DFT results

LDA gives C11b WSi2 (biaxially strained by -1.2% in the (001) plane) a volume of 12.9 Å³ per atom. Experimentally, unstrained WSi2 (I4/mmm) has a volume of 13.48 Å³/atom (diffraction).
PBEsol gives IrCo2Ni (P4/mmm, No. 123) (remark: not the ground state) a volume of 11.4 Å³ per atom.
PBEsol gives HfSnO4 (I41/a) an energy relative to the R-3m structure of -79.86 meV/atom.
PBEsol gives ordered Ru2Si0.5Ge0.5 (P-6m2, No. 187) a density of states within about 0.2 eV of the Fermi level of 1.322 states/eV per atom, a spin polarisation near the Fermi level of -22.12 % and a largest spin moment on one atom of 0.427 μB.
PBE predicts that PtPdSi2 (Pmn2_1, No. 31) (biaxially strained by -1% in the (001) plane) has a density of states within about 0.2 eV of the Fermi level of 0.246 states/eV per atom, an energy relative to the unstrained cell of 2.302 meV/atom and a mean in-plane stress, positive in tension of -2.475 GPa.
PET-OMat-S+D3(BJ) (machine-learned potential) gives Li5PH2 (P4/mmm, No. 123) (remark: without LO-TO splitting) a top optical phonon of 928 cm⁻¹.
LDA gives Ti2Si (Fd-3m) a calculated band gap of 0.00 eV.
PBE predicts that α-CdSO4 (biaxially strained by +3% in the (100) plane) has an energy relative to the unstrained cell of 2.947 meV/atom and a mean in-plane stress, positive in tension of 1.505 GPa.
PBEsol predicts that ZnO has a lattice constant a of 3.237 Å, a lattice constant c of 5.225 Å, a density of 5.698 g/cm³, a mean distance to the nearest neighbour of 1.973 Å, a shortest distance from Zn to its first shell of neighbours of 1.973 Å and a longest distance from Zn to its first shell of neighbours of 1.980 Å. When ZnO (P63mc) is measured, a = 3.25, c = 5.19 Å (zincite) and the density is 5.7 g/cm³ (zincite).
PBEsol predicts that FeCoPtNi (Pmmm, No. 47) (under +1.8% shear between [001] and [010]) has a density of states within about 0.2 eV of the Fermi level of 0.717 states/eV per atom, a spin polarisation near the Fermi level of -41.26 %, a largest spin moment on one atom of 2.844 μB, an energy relative to the unstrained cell of 1.911 meV/atom and a shear stress of 2.807 GPa.
HSE06 gives Sn2ZrTiO6 (Pmm2, No. 25) (remark: doubtful: the step to a band edge, which was taken from another method's bands, may not hold here) a calculated band gap of 2.80 eV.
LDA predicts that calcite-type NaNO3 (under +0.75% shear between [0001] and [11-20]) has a mean electron mass of 2.27 electron masses.
rev-vdW-DF2 gives Sn4SSe2Te (Pmmm) (+6.75% shear strain between [001] and [010]) an energy relative to the unstrained cell of 4.943 meV/atom and a shear stress of 0.803 GPa.
PBEsol predicts that Zn2Ta2O7 (Fd-3m) has a density of 7.643 g/cm³, a mean distance to the nearest neighbour of 2.021 Å, a lattice constant a of 10.17 Å and a mean distance from the Zn site to its 2 nearest neighbours of 2.201 Å.
PBEsol gives HfN (P63/mmc) (remark: doubtful: the k-mesh, or the interpolation on it, may be too coarse) a density of states within about 0.2 eV of the Fermi level of 0.267 states/eV per atom and a mean Fermi velocity of 6.514 10⁵ m/s.
SevenNet-0 (machine-learned potential) predicts that TiW (Pm-3m, No. 221) (ε_[111] = -2.4%, uniaxial) has an energy relative to the unstrained cell of 3.601 meV/atom and a uniaxial stress, positive in tension of -2.989 GPa.